DFT results

DFT (r2SCAN) run on Sc2IrO6 (P321) finished: ρ_calc = 5.97 g cm⁻³, E_compound − E_competing phases = 25 meV atom⁻¹, cohesive energy = 6.02 eV/atom
r2SCAN+rVV10 run on AlInN₂Ti₄ (#164) finished: cell volume per atom = 14 Å^3/atom
AMSET without the carriers' screening of phonons (r2SCAN's bands fitted to HSE06's, with spin-orbit coupling) run on Ga₂P₄Sr₃ (#15) finished: POP share of the total hole scattering rate at 600 K (pure crystal) = 99 %, best-to-worst-axis S²σ ratio at 600 K from AMSET, at the hole concentration that maximises the best-axis S²σ = 2.7, maximum p-type power factor along the best axis at 600 K from AMSET = 6.2 μW/(cm K²), AMSET electrical conductivity at 600 K for a hole concentration of 10¹⁹ cm⁻³ = 30 S/cm, hole mobility at p = 10¹⁹ cm⁻³ and 600 K (AMSET) = 18 cm² V⁻¹ s⁻¹
DFT (r2SCAN) run on NbSi (#63) finished: r2SCAN square-wire resistivity ρ (w = 8 nm, T = 300 K, any SOC correction included) = 32.0 μΩ·cm, electron transport relaxation time τtr at room temperature (Drude model, r2SCAN, incl. any SOC correction) = 5.2 fs, Ziman resistivity ρe-ph at T = 77 K (r²SCAN plus SOC correction, if any) = 5.48 μΩ·cm, bare plasma frequency from the r2SCAN functional, after any correction for spin-orbit effects = 5.52 eV, temperature coefficient of the phonon-limited resistivity at room temperature (r2SCAN, with any spin-orbit correction) = 0.361 % per K, resistivity along the most resistive direction divided by that along the least resistive (r²SCAN, any spin-orbit correction included) = 1.71
hybrid DFT (HSE06) run on Ba₂O₃Pb (#14) finished: formation enthalpy = -2.1 eV/atom
DFT (r2SCAN) run on HfRu (#227) finished: cell volume per atom = 17 Å^3/atom; vs experiment: HfRu (Pm-3m): volume = 16.90 Å³/atom (diffraction)
r2SCAN+rVV10 run on Cs₂In₇Sb(104) (#115) finished: surface formation energy = 0.6 J/m2
AMSET without the carriers' screening of phonons (r2SCAN's bands fitted to HSE06's, with spin-orbit coupling) run on β-Ca₃N₂ finished: AMSET-calculated hole mobility μh at 600 K = 2 cm² V⁻¹ s⁻¹, (S²σ)_max for hole doping (AMSET, T = 600 K) = 7.0 μW/(cm K²), S (AMSET, p = 10¹⁹ cm⁻³, T = 600 K) = 586 uV/K, ZT_max (p-type, T = 600 K, κph assumed) = 0.38, AMSET hole mobility along the second-best axis at 600 K = 2 cm² V⁻¹ s⁻¹, polar optical phonon scattering rate of holes in the pure crystal at 600 K = 328.9 per ps